LiY2AuO2Te2 [P-4m2], +0.8% uniaxial strain along [100]; HISS (remark: without LO-TO splitting); highest-frequency Γ mode without LO–TO splitting 486 1/cm
HfGeO4 [Pmmm]; LDA; ΔH_f -2.91 eV per atom
Sn3TeSe5 [R3]; rVV10; minimum optical phonon frequency ω_min at the Γ point (imaginary modes negative) 48.36 1/cm
CsSrInCl6 [P312]; PET-MAD-S 1.6 (machine-learned potential) (remark: without LO-TO splitting); highest-frequency Γ mode without LO–TO splitting 267 1/cm
L12 TiAl3 [Pm-3m]; EAM (force field); minimum optical phonon frequency ω_min at the Γ point (imaginary modes negative) 230.9 1/cm
ScGaN2 [R3m]; optB88-vdW; ΔH_f -1.18 eV per atom
Pb4SSe2Te [R3m]; PBE0; calculated bandgap 1.43 eV
Mo4RuAlN2 [P-6m2], on the lattice of Ti4RuAlN2; PBEsol; D(E) averaged from about 0.2 eV below to about 0.2 eV above E_F 0.839 states/eV per atom
NaLuTe2 [R-3m]; PBEsol; reciprocal of the direction-averaged inverse hole effective mass 0.281 m_e; Hill-averaged shear modulus G_H 20.71 GPa; VRH-averaged elastic modulus E 51.44 GPa; single-crystal elastic constant C11 70.93 GPa; single-crystal elastic constant C12 18.42 GPa; single-crystal elastic constant C13 19.50 GPa
InAlSSe [Pm]; r2SCAN+rVV10 (remark: doubtful); conduction-band effective mass 0.57 m_e
Ba2BiNbO6 [R-3], ε_biax = +1% in the (0001) plane; HISS; calculated lowest direct band-gap energy E_dir 3.679 eV; vs expt.: Ba2BiNbO6 (double perovskite, R-3): smallest direct gap 3.24 eV (film, UV-vis transmission and reflection)
zinc-blende BP [F-43m], +1% uniaxial strain along [110]; PBEsol; volume 11.6 Å³/atom; vs expt.: unstrained BP (F-43m): volume 11.68 Å³/atom (diffraction)